Computed values

Q: What does DFT-PBEsol give for monoclinic Mg2Ge2PSb2As (C2, #5)?
A: The bulk modulus B is 50 GPa.

Q: What does hybrid DFT (HSE06) give for monoclinic AlWO4 (C2/m, #12)?
A: The formation energy per atom is -2.52 eV per atom.

Task: estimate the DFT (r2SCAN) result for the (010) face of monoclinic AlIn2F6 (C2/m, #12) (7.2 Å thick).
Answer: mean density of states in a window of roughly ±0.2 eV centred on E_F 0.053 states/eV per atom

Q: What does DFT (r2SCAN) give for a Ta dopant on a Ti site in D019 InTi3 (substituted fraction x = 1/18)?
A: The a-axis lattice constant is 5.912 angstrom, the c is 4.773 angstrom, the mean dopant–neighbour distance over the 12 closest atoms is 2.942 angstrom and the volumetric strain based on volume per atom is 0.051 %.

Task: estimate the DFT (r2SCAN) result for orthorhombic Co4Hf3Ge2Si2 (Immm, #71).
Answer: mean density of states in a window of roughly ±0.4 eV centred on E_F 0.586 states/eV per atom

Q: What does r2SCAN+rVV10 give for a 2D form of trigonal Ge2Sb2Se5 (P-3m1, #164) (1 ML)?
A: The energy of cleavage is 0.31 J/m^2.

Task: estimate the DFT-PBEsol result for the (100) face of tetragonal Ga3CuEu (I4mm, #107) (8.4 Å thick) (remark: not the ground state).
Answer: max. atomic spin moment m_s 6.831 μ_B

Task: estimate the HSE06+D3 result for a 2D form of monoclinic CuAsF5 (C2/c, #15) (1 ML) (remark: not the ground state).
Answer: ionisation energy 9.49 eV

Q: What does DFT (r2SCAN) give for orthorhombic ordered Pt3Ge1.5Si0.5 (Amm2, #38)?
A: The a-axis lattice constant is 7.550 angstrom, the lattice constant b is 3.481 angstrom, the c is 12.12 angstrom, the D_calc is 14.77 g cm⁻³, the average nearest-neighbor distance is 2.523 angstrom and the shortest interatomic contact is 2.489 angstrom.

Q: What does PBEsol+DMFT give for the (101) surface of CsCo2S2 (I4/mmm) (7.1 Å film)?
A: The largest screened d-shell local moment in the paramagnetic phase is 1.616 μ_B and the largest unscreened (instantaneous) d-shell local moment is 1.897 μ_B.

Q: What does PBEsol+DMFT give for a neutral O monovacancy (site 1 of 4) in monoclinic Co2P2O7 (P21/c, #14) (44 atoms/cell) (remark: not the ground state)?
A: The largest screened d-shell local moment in the paramagnetic phase is 2.904 μ_B and the largest unscreened (instantaneous) d-shell local moment is 2.921 μ_B.

Task: estimate the hybrid DFT (HSE06) result for orthorhombic MoGeSi (Fmm2, #42).
Answer: calculated bandgap 0.00 eV

Task: estimate the vdW-DF2 result for a 2D form of monoclinic NbZr2Te6 (C2/m, #12) (2 layers thick).
Answer: mean density of states in a window of roughly ±0.2 eV centred on E_F 0.636 states/eV per atom

Task: estimate the hybrid DFT (HSE06) result for the (100) face of tetragonal ScLiK2Cl6 (I4/m, #87) (10.3 Å thick).
Answer: calculated bandgap 4.93 eV

Task: estimate the DFT (LDA) result for YSc2N (R-3m).
Answer: mean density of states in a window of roughly ±0.2 eV centred on E_F 1.073 states/eV per atom and Fermi-surface average of v_F 1.907 10⁵ m/s

Task: estimate the DFT (r2SCAN) result for the (11-20) face of rhombohedral ZnK4Sb2 (R-3m, #166) (11.9 Å thick).
Answer: ionisation energy 3.05 eV

Q: What does DFT-PBEsol give for the (010) face of orthorhombic Al2Sr3Ge2 (Immm, #71) (4.8 Å thick)?
A: The vacuum work function is 2.54 eV.

Task: estimate the hybrid DFT (HSE06) result for Rh3Mg2Ga (P4/mmm).
Answer: V/N 14.2 Å^3/atom

Q: What does r2SCAN+D3(BJ) give for the (001) face of monoclinic BiYO4 (P2/c, #13) (5.4 Å thick)?
A: The electron affinity χ is 5.60 eV.

Measurements on the (001) surface of TaC (Fm-3m) find a work function of 4.3 eV ((001) face, experiment quoted from Aizawa).
Q: What does DFT (LDA) give for the (001) face of cubic TaC (11.1 Å thick)?
A: The vacuum work function is 4.06 eV.

Task: estimate the DFT (r2SCAN) result for orthorhombic GaAuNi2 (Pmma, #51).
Answer: formation energy per atom -0.19 eV per atom

Q: What does DFT-PBEsol give for a Bi dopant on a Ta site (site 4 of 4) in a sheet of WTa4Se10 (substituted fraction x = 1/8)?
A: The vacuum work function is 5.34 eV.

Task: estimate the DFT (r2SCAN) result for the (11-20) face of hexagonal NiCaSi2 (P63/mmc, #194) (9.6 Å thick).
Answer: mean density of states in a window of roughly ±0.2 eV centred on E_F 0.398 states/eV per atom

Task: estimate the DFT (r2SCAN) result for a N dopant on an O site in hexagonal La5Si3O (P63/mcm, #193) (substituted fraction x = 1/4).
Answer: ΔE_sub 3.03 eV